- Zr2Ir in I4/mcm: r²SCAN+SOC calculated VBM–CBM gap 0.0 eV [experiment: band gap = 0 eV (a metal, no gap)]
- hexagonal LiVTe2 in No. 194: DFT (PBEsol) Debye temperature from elastic constants 284.2 K
- orthorhombic nickel monosilicide in No. 62, +1.5% uniaxial strain along [010]: DFT (PBEsol) λep 0.190, conduction-electron mean free path at 300 K 16.73 nm
- triclinic FeC2N2S2 in No. 2: rVV10 density 2.479 g/cm³, average nearest-neighbor distance 1.423 Å, lattice parameter along the a axis 3.788 Å, b-axis length 5.550 Å, cell parameter along the c axis 5.948 Å, average Fe-site bond length (2 nearest neighbors) 1.942 Å
- monoclinic C3BrN in No. 11, at 3 GPa: DD-r²SCANH calculated VBM–CBM gap 5.3 eV
- trigonal NbGaF6 in No. 149, +0.8% biaxial strain in the (0001) plane: HSE03 calculated VBM–CBM gap 3.9 eV
- tetragonal Pd10CoNi in No. 139: DFT (PBEsol) cell volume per atom 14 Å3/atom
- YZnNS in R-3m: DFT (LDA) calculated VBM–CBM gap 0.9 eV
- SiP in R-3m: SevenNet-l3i5+D3(BJ) (machine-learned potential) (remark: without LO-TO splitting) highest-frequency Γ mode without LO–TO splitting 503 1/cm [experiment: SiP (Cmc21): highest zone-centre phonon = 554 cm⁻¹ (polarised Raman)]
- trigonal SnGeSi4 in No. 156: DFT (PBEsol) (remark: doubtful: the gap is so narrow that the bands may be crossed or inverted) calculated direct band gap 0.214 eV
- TiPdGe in P-62m: hybrid DFT (HSE06) cell volume per atom 15 Å3/atom [experiment: volume = 15.52 Å³/atom (293 K, diffraction)]
- ZnIn4P4Se in R3m: hybrid DFT (HSE06) formation energy per atom -0.4 eV per atom
- trigonal Al2B2P3As in No. 156, +4.5% shear strain between [0001] and [11-20]: PET-OMat-S (machine-learned potential) (remark: without LO-TO splitting) highest-frequency Γ mode without LO–TO splitting 711 1/cm
- hexagonal yttrium fluoroselenide in No. 194: DFT (r2SCAN) cell volume per atom 18 Å3/atom [experiment: YSeF (Pnma): volume = 21.28 Å³/atom (diffraction)]
- trigonal lanthanum yttrium oxide in No. 156, 1 + 1 superlattice: DFT (r2SCAN) max. Γ phonon freq. (computed cell) 493.2 1/cm
- trigonal Zr2TiVN4 in No. 156, on the lattice of Zr2TiNbN4: HISS average DOS within approximately ±0.2 eV of the Fermi level 0.370 states/eV per atom
- hexagonal NbAu2 in No. 191: DFT (r2SCAN) ρλ figure of merit for basal-plane transport 30.30 10⁻¹⁶ Ω m², c-axis resistivity scaling figure of merit (ρ0λ) 9.353 10⁻¹⁶ Ω m²
- rhombohedral CdIn2GeO6 in No. 146: DD-r²SCANH calculated VBM–CBM gap 3.6 eV
- rhombohedral ordered BeHg0.5Zn0.5S2 in No. 160: PET-MAD-S 1.6+D3(BJ) (machine-learned potential) C44 32.58 GPa, polycrystalline Poisson's ratio ν (Hill average) 0.297, polycrystalline longitudinal sound velocity 5.160 km/s, aggregate shear-wave velocity VS 2.772 km/s, Debye temperature from elastic constants 351.6 K
- monoclinic Sr2WO5 in No. 15: DFT (PBEsol) compression modulus 80 GPa
- CoPt7Ge2 in Cm: DFT (r2SCAN) frequency of the lowest Γ-point optical mode (negative values denote imaginary frequencies) 48.04 1/cm
- trigonal CaMg2P2 in No. 164: DD-RSH-CAM calculated direct band gap 3.167 eV
- rhombohedral Ge2BiSbSe5 in No. 160: hybrid DFT (HSE06) calculated VBM–CBM gap 0.3 eV
- trigonal TlSiS3 in No. 162, +1.5% biaxial strain in the (0001) plane, other dimensions held: HISS calculated direct band gap 1.745 eV
- cubic MnCoNiIn in No. 216: hybrid DFT (HSE06) net spin moment 1.5 μB/atom
- orthorhombic ZnAlAsO in No. 29: PBEsol+D3 CBM effective mass 0.11 m_e
- tetragonal Nb3Pd2 in No. 139, -1.5% biaxial strain in the (001) plane: AM05 average DOS within approximately ±0.2 eV of the Fermi level 0.725 states/eV per atom
- MgTi2O4 in Fd-3m, -1% uniaxial strain along [001]: GFN1-xTB (tight binding) (remark: without LO-TO splitting) highest-frequency Γ mode without LO–TO splitting 552 1/cm
- tetragonal CaZnF4 in No. 88: HSE06+BSE binding energy of the first direct exciton 1.604 eV, photon energy of the first optically allowed exciton resonance 6.252 eV, n at 589 nm including e–h interaction 1.528 [experiment: refractive index = 1.455 (at 589 nm, along c)]
- tetragonal silicon disulfide, +2.25% uniaxial strain along [110]: PET-OMat-S (machine-learned potential) strain energy per atom 0.948 meV/atom, axial stress under uniaxial loading (tensile positive) 0.569 GPa
- monoclinic Sn3Si2Ge4C3 in No. 8: hybrid DFT (HSE06) calculated VBM–CBM gap 0.0 eV
- orthorhombic LaPd4Au in No. 65: r²SCAN-L (remark: doubtful: it includes the strain energy of another functional's geometry) formation energy per atom -0.6 eV per atom